Calculations on the (1 0 0) facet of lautite (CuAsS) (thickness t = 16.8 Å) with LDA yield a surface formation energy of 0.62 J m-2. Calculations on a (0 0 1)-oriented baddeleyite-type hafnium oxide surface (thickness t = 5.2 Å) with HSE06@PBE yield an E_vac − E_VBM of 8.32 eV. Calculations on the (10-11) surface of ilmenite CdTiO3 (R-3) (13.0 Å film) with r2SCAN yield a surface formation energy of 1.21 J m-2. Calculations on an atomically thin sheet of epsilon-gallium telluride (P-6m2) (number of layers: 3) with HSE06@PBE yield a computed lowest direct band-gap energy E_dir of 1.514 eV. As measured, GaTe (P63/mmc) has a smallest direct gap of 1.45 eV (film, optical transmission). With r2SCAN, we obtain for a neutral Sc vacancy (VSc) in cubic GaSc₃N₄ (P-43m) (32 atoms/cell) a net magnetic moment of the simulation cell (spin only) of 3 Bohr magnetons and a largest atomic spin magnetic moment of 0.461 Bohr magnetons. With PBEsol, we obtain for the neutral Se self-interstitial (Seᵢ) in tetragonal MgAl₂S₂Se₂ (I4₁md) (28 atoms/cell) a displacement d_max of the most displaced host atom of 0.885 Å. With LAK, we obtain for a (1 0 0)-oriented orthorhombic Zn₅S₃SeTe surface (Imm2) (thickness t = 3.9 Å) a CBM depth below vacuum of 2.97 eV. Calculations on an atomically thin sheet of rhombohedral indium monoselenide (R3m) (number of layers: 2) with PBE+D3(BJ) yield an E_vac − E_VBM of 5.63 eV. Calculations on neutral H at an interstitial site (Hᵢ) in tetragonal PtCuAl₄ (P4/mmm) (24 atoms/cell) with PBEsol yield a displacement d_max of the most displaced host atom of 0.062 Å. Calculations on neutral antisite Ge on the Se sublattice (GeSe) (site 1 of 3) in hexagonal La₃CuGeSe₇ (P6₃) (relative to the pure elements, supercell of 24 atoms) with MACE-MPA-0 (machine-learned potential) yield a formation energy E_f of 2.52 eV. Calculations on the (001) surface of bcc Fe (Im-3m) (18.5 Å film) with PBE yield a computed E_gap of 0.00 eV. In experiments on bulk Fe (Im-3m), the band gap is 0 eV (a metal, no gap). Calculations on an atomically thin sheet of Bi₃SbO₄Br₄ with r2SCAN yield a maximum phonon frequency at Γ (simulation cell) of 534.7 1/cm. Calculations on an Al-for-Cd substitution (AlCd) (next to 1 S and 3 Se) in trigonal Cd₂Zn₂S₃Se (P3m1) (1/8 substitution) with PBEsol yield a lattice constant a of 3.970 Å, a unit-cell parameter c of 13.23 Å, a mean distance between the dopant and its 4 nearest neighbours of 2.387 Å and an atomic volume change ΔΩ/Ω_0 of -0.060 %. With PBEsol, we obtain for the (11-20) surface of CdInAlO4 (R3m) (8.4 Å film) a CBM depth below vacuum of 4.70 eV. With PBEsol, we obtain for a film, in (0001) orientation, of Mn₃Sn (film thickness ~8 Å) a lattice constant a of 5.366 Å, an average distance from each atom to its closest neighbor of 2.514 Å and a vertical distance between the top and bottom atoms of 6.918 Å. Calculations on a (11-20)-oriented rhombohedral CoCu₃Al₂ surface (R-3m) (thickness t = 5.8 Å) with PBE yield a work function Φ of 4.15 eV. With LDA, we obtain for a (0001)-oriented dhcp cobalt surface (P6₃/mmc) (thickness t = 9.9 Å) a work function Φ of 5.36 eV. Experiment gives Co (hcp, P63/mmc) a work function of 5.1 eV ((0001) face, 300 K, photoemission). Calculations on rhombohedral dicalcium nitride (R-3m) with PBE yield an average volume per atom of 24.1 Å³ per atom. Experiment gives it a volume of 24.02 Å³/atom (298 K, diffraction). Calculations on a (1 1 0)-oriented tetragonal tin dioxide surface (I-42d) (thickness t = 6.2 Å) with HSE06@PBE yield a CBM depth below vacuum of 5.85 eV. As measured, SnO2 (P42/mnm) has an electron affinity of 4.8 eV. Calculations on a (11-20)-oriented rhombohedral B₂NP surface (R3m) (thickness t = 8.7 Å) with PBE yield an E_vac − E_VBM of 4.86 eV. Calculations on neutral O at an interstitial site (Oᵢ) in tetragonal Hf₂Ge (I4/mcm) (24-atom simulation cell, Hf-rich chemical potentials) with PBEsol (remark: doubtful) yield a formation energy E_f of -4.26 eV. Calculations on neutral antisite Al on the As sublattice (AlAs) (next to 4 In) in monoclinic In₂GaAl₂As₅ (Cm) (relative to the pure elements, supercell of 30 atoms) with MACE-MPA-0 (machine-learned potential) yield a formation energy E_f of 1.60 eV. With PBE, we obtain for orthorhombic Zn₂CdS₃ (Cmc2₁) a static relative permittivity of 9.6. Calculations on a (11-20)-oriented trigonal GeSiCSn surface (P3m1) (thickness t = 5.6 Å) with PBEsol yield an electronic density of states near the Fermi level (within about 0.2 eV) of 0.330 states/eV per atom. With SevenNet-l3i5 (machine-learned potential), we obtain for a C-for-N substitution (CN) (next to 3 Al and 1 In) in monoclinic InAlN₂ (Cm) ((10-10) biaxial strain ε_∥ = +1% (ordered-cell indexing), 1 of 16 sublattice sites) a substitutional energy of 3.03 eV. With HSE06, we obtain for a (0 0 1)-oriented monoclinic hafnium titanate surface (P2/c) (thickness t = 10.1 Å) a computed lowest direct band-gap energy E_dir of 3.812 eV. Calculations on a (1 0 0)-oriented monoclinic HfTiGe₂Si₂ surface (C2) (thickness t = 8.7 Å) with PW91 (remark: doubtful: it includes the strain energy of another functional's geometry) yield a surface formation energy of 1.45 J m-2. With PBEsol, we obtain for the (110) surface of CaH2 (Fm-3m) (11.4 Å film) an E_vac − E_VBM of 2.87 eV. Calculations on a (11-20)-oriented trigonal MgHgSeTe surface (P3m1) (thickness t = 8.9 Å) with HSEsol yield a computed E_gap of 2.03 eV. Calculations on cubic potassium hexachlorotungstate(IV) (Fm-3m) with PBEsol yield an electronic density of states near the Fermi level (within about 0.4 eV) of 0.770 states/eV per atom and a maximum phonon frequency at Γ (simulation cell) of 356.9 1/cm. With PBEsol, we obtain for a neutral N vacancy (VN) (site 8 of 8) in monoclinic GeSi₅N₈ (Pm) (28 atoms/cell) (remark: doubtful) a net magnetic moment of the simulation cell (spin only) of 0.457 Bohr magnetons and a largest atomic spin magnetic moment of 0.071 Bohr magnetons. With RPBE+D3, we obtain for tetragonal In₂SbAs (I-42d) an electronic density of states near the Fermi level (within about 0.4 eV) of 0.437 states/eV per atom.